{"formula": "ordered PbS0.9Se0.1", "sg": "C2/m, no. 12", "case": "neutral S vacancy defect (site 3 of 5), 40-atom host supercell", "xc": "B3PW91", "calculated maximum bandgap in the neighbourhood of the Fermi energy [eV]": 0.957, "calculated HOMO-LUMO gap [eV]": 0.957}
{"formula": "H4MnO2Br2", "sg": "C2/m, no. 12", "case": "substitutional Te on the Br site, 1/8 substitution", "xc": "DFT-HSE06", "remark": "not the ground state", "calculated maximum bandgap in the neighbourhood of the Fermi energy [eV]": 2.391, "calculated HOMO-LUMO gap [eV]": 0.812, "cell spin magnetic moment [μ_B]": 19, "largest on-site spin moment [μ_B]": 4.582}
{"formula": "ordered PbSe0.5Te0.5", "sg": "Imma, no. 74", "case": "substitutional Sb on the Te site (site 2 of 2), 12.5% Sb substitution", "xc": "DFT-HSE06", "calculated maximum bandgap in the neighbourhood of the Fermi energy [eV]": 0.295, "calculated HOMO-LUMO gap [eV]": 0.000, "lab value": "undoped PbSe0.5Te0.5 (alloy, Fm-3m): band gap 0.3 eV (300 K, optical gap)"}
{"formula": "vanadia (V2O5)", "sg": "Fdd2, no. 43", "case": "neutral O vacancy defect (site 2 of 3), 28-atom host supercell", "xc": "HSEsol", "remark": "doubtful", "calculated maximum bandgap in the neighbourhood of the Fermi energy [eV]": 2.205, "lab value": "undoped V2O5 (Pmmn): band gap 2.3 eV"}
{"formula": "ordered Cd0.2Zn0.8Te", "sg": "Cm, no. 8", "case": "neutral Zn vacancy defect (site 4 of 4), 30-atom host supercell", "xc": "r2SCAN+D4", "calculated maximum bandgap in the neighbourhood of the Fermi energy [eV]": 1.621, "calculated HOMO-LUMO gap [eV]": 0.000}
{"formula": "perovskite yttrium orthoscandate", "case": "substitutional Sb on the Sc site, 1/8 substitution", "xc": "DFT-HSE06", "calculated maximum bandgap in the neighbourhood of the Fermi energy [eV]": 3.276, "calculated HOMO-LUMO gap [eV]": 3.276, "lab value": "YScO3 (amorphous): band gap 6.0 eV (film)"}
{"formula": "HgCoC4N4Se4", "sg": "I-4, no. 82", "case": "substitutional B on the C site, 25% B substitution", "xc": "DFT-HSE06", "remark": "doubtful: it relaxed to a cell whose proportions differ from the given one's by over 8%", "calculated maximum bandgap in the neighbourhood of the Fermi energy [eV]": 1.859, "calculated HOMO-LUMO gap [eV]": 1.102, "cell spin magnetic moment [μ_B]": 4, "largest on-site spin moment [μ_B]": 2.668}
{"formula": "alpha-copper(II) pyroarsenate", "case": "neutral O vacancy defect (site 3 of 4), 44-atom host supercell", "xc": "DFT-HSE06", "remark": "not the ground state", "calculated maximum bandgap in the neighbourhood of the Fermi energy [eV]": 2.384, "calculated HOMO-LUMO gap [eV]": 2.384, "largest on-site spin moment [μ_B]": 0.805}
{"formula": "Ge8S3Se3Te2", "sg": "Cm, no. 8", "xc": "DFT-HSE06", "calculated maximum bandgap in the neighbourhood of the Fermi energy [eV]": 1.267, "calculated HOMO-LUMO gap [eV]": 1.267}
{"formula": "MgNbOsGa", "sg": "F-43m, no. 216", "case": "neutral antisite Mg on the Ga sublattice, 32-atom host supercell", "xc": "DFT-HSE06", "calculated maximum bandgap in the neighbourhood of the Fermi energy [eV]": 0.759, "calculated HOMO-LUMO gap [eV]": 0.000}
{"formula": "palmierite-type strontium orthovanadate", "case": "substitutional In on the Sr site (10-fold site), 8.33% In substitution", "xc": "DFT-HSE06", "calculated maximum bandgap in the neighbourhood of the Fermi energy [eV]": 2.038, "calculated HOMO-LUMO gap [eV]": 1.248, "cell spin magnetic moment [μ_B]": 1, "largest on-site spin moment [μ_B]": 0.270, "lab value": "undoped Sr3V2O8 (R-3m): band gap 3.75 eV (powder, UV-vis diffuse reflectance)"}
{"formula": "Cd3SSe2", "sg": "P3m1, no. 156", "case": "substitutional Ga on the Cd site (site 3 of 6), 1/18 substitution", "xc": "DFT-PBEsol", "calculated maximum bandgap in the neighbourhood of the Fermi energy [eV]": 0.237, "calculated HOMO-LUMO gap [eV]": 0.000}
{"formula": "KCdN3O6", "sg": "R3", "case": "Mg substituting for K, 1 in 4", "xc": "DFT-HSE06", "calculated maximum bandgap in the neighbourhood of the Fermi energy [eV]": 2.891, "calculated HOMO-LUMO gap [eV]": 0.559, "cell spin magnetic moment [μ_B]": 1, "largest on-site spin moment [μ_B]": 0.163}
{"formula": "LiVSe2", "sg": "R3m, no. 160", "xc": "DFT-HSE06", "calculated maximum bandgap in the neighbourhood of the Fermi energy [eV]": 0.745, "calculated HOMO-LUMO gap [eV]": 0.745}
{"formula": "BaCaMgTe3", "sg": "Cmcm", "case": "neutral Ca-on-Mg antisite, 36-atom cell", "xc": "GW (G0W0 from PBEsol)", "calculated maximum bandgap in the neighbourhood of the Fermi energy [eV]": 2.404, "calculated HOMO-LUMO gap [eV]": 2.404}
{"formula": "α-cristobalite germanium oxide", "sg": "P4_12_12, no. 92", "xc": "GW (G0W0 from r2SCAN)", "calculated maximum bandgap in the neighbourhood of the Fermi energy [eV]": 6.558, "calculated HOMO-LUMO gap [eV]": 6.558, "lab value": "GeO2 (rutile, P42/mnm): band gap 4.68 eV (10 K, optical absorption)"}
{"formula": "lanthanum(III) tungstate (La2W3O12)", "sg": "C2/c, no. 15", "case": "substitutional Ru on the W site (4-fold site), 1/6 substitution", "xc": "HSEsol", "calculated maximum bandgap in the neighbourhood of the Fermi energy [eV]": 2.464, "calculated HOMO-LUMO gap [eV]": 2.464, "cell spin magnetic moment [μ_B]": 2, "largest on-site spin moment [μ_B]": 0.907}
{"formula": "Cd3Zn5S5Se3", "sg": "Cm, no. 8", "case": "neutral antisite Cd on the Zn sublattice (site 3 of 5), 32-atom host supercell", "xc": "DFT-HSE06", "calculated maximum bandgap in the neighbourhood of the Fermi energy [eV]": 2.276, "calculated HOMO-LUMO gap [eV]": 2.276}
{"formula": "Sr4RuGaO8", "sg": "Cmmm, no. 65", "case": "neutral Sr vacancy defect (site 1 of 2), 28-atom host supercell", "xc": "r2SCAN+D3(BJ)-ATM", "remark": "not the ground state", "calculated maximum bandgap in the neighbourhood of the Fermi energy [eV]": 1.545, "calculated HOMO-LUMO gap [eV]": 0.000}
{"formula": "hexagonal gadox", "sg": "P-3m1, no. 164", "xc": "DFT-HSE06", "calculated maximum bandgap in the neighbourhood of the Fermi energy [eV]": 4.141, "calculated HOMO-LUMO gap [eV]": 4.141, "largest on-site spin moment [μ_B]": 6.847, "lab value": "optical gap 4.6 eV (roughly, at an unstated temperature), ordered moment 6.78 μB (powder, for Gd, 1.8 K, magnetisation plateau above 12 T)"}
{"formula": "Ba2BiNbO6", "sg": "I4/m, no. 87", "case": "substitutional Zr on the Nb site, 1/4 substitution", "xc": "DFT-PBEsol", "calculated maximum bandgap in the neighbourhood of the Fermi energy [eV]": 2.002, "calculated HOMO-LUMO gap [eV]": 0.000, "lab value": "Ba2BiNbO6 (double perovskite, R-3): band gap 2.8 eV (film, 300 K, UV-vis-NIR absorption)"}
{"formula": "Pb4Cd2Se5Te", "sg": "P-3m1, no. 164", "case": "neutral Pb vacancy defect (site 2 of 2), 36-atom host supercell", "xc": "DFT (LDA)", "calculated maximum bandgap in the neighbourhood of the Fermi energy [eV]": 0.392, "calculated HOMO-LUMO gap [eV]": 0.000}
{"formula": "SrBiO2Cl", "sg": "P21/m", "case": "neutral Cl interstitial, 30-atom cell", "xc": "DFT-HSE06", "calculated maximum bandgap in the neighbourhood of the Fermi energy [eV]": 3.627, "calculated HOMO-LUMO gap [eV]": 1.010, "cell spin magnetic moment [μ_B]": 1, "largest on-site spin moment [μ_B]": 0.178, "lab value": "undoped SrBiO2Cl (Cmcm): band gap 3.5 eV (powder)"}
{"formula": "hexagonal perovskite Ba5Nb4O15", "xc": "DFT-PBEsol", "calculated maximum bandgap in the neighbourhood of the Fermi energy [eV]": 2.727, "calculated HOMO-LUMO gap [eV]": 2.727, "lab value": "band gap 3.78 eV (powder, diffuse reflectance)"}
{"formula": "ordered GaSe0.5S0.5", "case": "freestanding sheet", "xc": "sX-LDA", "calculated maximum bandgap in the neighbourhood of the Fermi energy [eV]": 2.537, "calculated HOMO-LUMO gap [eV]": 2.537}
{"formula": "LiBaAs", "sg": "P-6m2, no. 187", "case": "substitutional Sr on the Ba site, 1/8 substitution", "xc": "DFT-HSE06", "calculated maximum bandgap in the neighbourhood of the Fermi energy [eV]": 1.242, "calculated HOMO-LUMO gap [eV]": 1.242}
{"formula": "Ta2GeO6", "sg": "Cc, no. 9", "case": "substitutional S on the O site (site 4 of 6), 1/24 substitution", "xc": "DFT-HSE06", "calculated maximum bandgap in the neighbourhood of the Fermi energy [eV]": 3.210, "calculated HOMO-LUMO gap [eV]": 3.210}
{"formula": "glaserite-type Rb3NaRu2O8", "case": "neutral Rb vacancy defect (6-fold site), 42-atom host supercell", "xc": "DFT-HSE06", "calculated maximum bandgap in the neighbourhood of the Fermi energy [eV]": 1.941, "cell spin magnetic moment [μ_B]": 11, "largest on-site spin moment [μ_B]": 0.749}
{"formula": "RbLiCrO4", "sg": "P6_3, no. 173", "case": "substitutional Pt on the Li site, 1/6 substitution", "xc": "evGW@r2SCAN", "calculated maximum bandgap in the neighbourhood of the Fermi energy [eV]": 4.485, "calculated HOMO-LUMO gap [eV]": 4.485}
{"formula": "strontium aluminum niobate (Sr2AlNbO6)", "sg": "I4/m, no. 87", "case": "neutral O vacancy defect (site 1 of 2), 40-atom host supercell", "xc": "DFT-PBEsol", "calculated maximum bandgap in the neighbourhood of the Fermi energy [eV]": 2.594, "calculated HOMO-LUMO gap [eV]": 0.439}
{"formula": "HfSn2SiO8", "sg": "I-4m2, no. 119", "xc": "r2SCAN+D3(BJ)-ATM", "calculated maximum bandgap in the neighbourhood of the Fermi energy [eV]": 3.193, "calculated HOMO-LUMO gap [eV]": 3.193}
{"formula": "RbNaAgSb", "sg": "P2_1/m, no. 11", "case": "neutral antisite Ag on the Sb sublattice, 32-atom host supercell", "xc": "revTPSS", "remark": "doubtful", "calculated maximum bandgap in the neighbourhood of the Fermi energy [eV]": 0.354}